First-principles data

Compound, Space group, Case, Theory, Average volume per atom [Å3/atom], lab value
SiO2, Ia-3d, +0.75% biaxial strain in the (111) plane, non-SCC DFTB (tight binding), 16.5, unstrained SiO2 (P3121): volume 12.58 Å³/atom (diffraction)
Ti2Nb2NiAl7, Imm2, -, PET-OMat-S (machine-learned potential), 15.6, -